Calculations on strontium monofluorophosphate in P21/c with DD-RSH-CAM yield a theoretical largest Eg near the Fermi energy of 10.34 eV and a theoretical energy gap between occupied and unoccupied states of 10.34 eV.
Calculations on ordered Sc0.2Al0.8N in Cm with LDA yield a theoretical largest Eg near the Fermi energy of 2.842 eV and a theoretical energy gap between occupied and unoccupied states of 2.842 eV. In the lab, Sc0.2Al0.8N (alloy, P63mc) shows a band gap of 5.0 eV (film, absorption edge from spectroscopic ellipsometry).
With HSE06, we obtain for zinc-blende InAs in F-43m a theoretical largest Eg near the Fermi energy of 0.524 eV and a theoretical energy gap between occupied and unoccupied states of 0.524 eV. In the lab, it shows a band gap of 0.36 eV (sphalerite, at Γ).
Calculations on a neutral Sr vacancy in SrTeO4 in I41/a (24-atom cell) with HSEsol (remark: doubtful) yield a theoretical largest Eg near the Fermi energy of 1.740 eV.
With DD-r2SCANH, we obtain for ordered SrSe0.8Te0.2 in I4/m a theoretical largest Eg near the Fermi energy of 3.653 eV and a theoretical energy gap between occupied and unoccupied states of 3.653 eV.
With HSE06, we obtain for Hf2TiGeO8 in P2 a theoretical largest Eg near the Fermi energy of 4.837 eV and a theoretical energy gap between occupied and unoccupied states of 4.837 eV.
Calculations on Nb substituting for Te (site 1 of 2) in YAgTe2O8 in I-4 (1 in 8) with DD-r2SCANH (remark: doubtful: the run may have ended in a false, metastable or unconverged electronic or spin state) yield a theoretical largest Eg near the Fermi energy of 2.482 eV, a theoretical energy gap between occupied and unoccupied states of 0.000 eV and a max. atomic spin moment ms of 0.238 μB.
Calculations on a neutral Zn-site vacancy (V_Zn) (next to 2 S and 2 Se) in Cd3Zn3S4Se2 in P-4m2 (24 atoms/cell) with PBEsol (remark: doubtful: the moment doesn't fit the electron count, so bands are partly filled on this k-mesh) yield a theoretical largest Eg near the Fermi energy of 1.030 eV and a theoretical energy gap between occupied and unoccupied states of 0.000 eV.